Formula & Space group & Case & Functional & Result & expt. \\
\hline
AgKTe & P$\bar{6}$m2 & - & HSE06 & theoretical minimum direct energy gap 1.302 eV; hole conductivity effective mass (directional harmonic mean) 0.268 m0 & - \\
γ-Mg$_2$O$_4$Si & - & +3% biaxial strain in the (110) plane & LDA & theoretical minimum direct energy gap 4.404 eV & unstrained Mg2O4Si (forsterite, Pnma): band gap = 8.4 eV (single crystal) \\
chalcopyrite AgAlS2 & I-42d & -2% uniaxial strain along [001] & optB88-vdW & theoretical minimum direct energy gap 1.974 eV & unstrained AgAlS2 (I-42d): band gap = 3.13 eV (single crystal, room-temperature gap) \\
NaZnSeH & R-3m & +0.75% biaxial strain in the (11-20) plane & PBEsol & theoretical minimum direct energy gap 2.040 eV & - \\
delafossite LaCuO2 & R-3m & - & PBEsol+D3(BJ) & theoretical minimum direct energy gap 2.444 eV & - \\
half-Heusler PtSbSc & - & -3% biaxial strain in the (110) plane, other dimensions held & HSE06 & theoretical minimum direct energy gap 1.704 eV & - \\
CdPb$_4$Se$_4$Te & I4/m & - & TM & theoretical minimum direct energy gap 0.920 eV & - \\
As$_3$Ga$_3$In$_2$P$_2$ & Imm2 & - & r²SCAN+D3(BJ) & theoretical minimum direct energy gap 0.734 eV & - \\
RbLiCl2 & P4/nmm & +1.6% uniaxial strain along [001] & HSE06 & theoretical minimum direct energy gap 6.389 eV & - \\
Cd$_2$HgTe$_6$Zn$_3$ & P3m1 & - & GW (G0W0 from r²SCAN) & theoretical minimum direct energy gap 1.213 eV & - \\
Cl$_6$PbRbSb & P312 & - & HSE06 & theoretical minimum direct energy gap 3.844 eV & - \\
Mg$_2$S$_4$TeZn$_3$ & R3m & +1.5% biaxial strain in the (0001) plane & HSE06 & theoretical minimum direct energy gap 1.232 eV; strain energy 3.631 meV/atom; mean in-plane normal stress in the tension-positive convention 1.661 GPa & - \\
Al2SSeTe & #8 & keeping the Ga2SSeTe lattice & PBEsol & theoretical minimum direct energy gap 1.140 eV & - \\
GeO$_8$Si$_2$Sn & Cmm2 & - & LDA & theoretical minimum direct energy gap 2.237 eV & - \\
Mg$_3$Se$_2$Te$_2$Zn & R3m & - & B1WC & theoretical minimum direct energy gap 2.248 eV & - \\
Cd$_2$SiTe$_4$ & I$\bar{4}$2m & on the lattice of Mg2SiTe4 & HSE06 & theoretical minimum direct energy gap 2.392 eV & - \\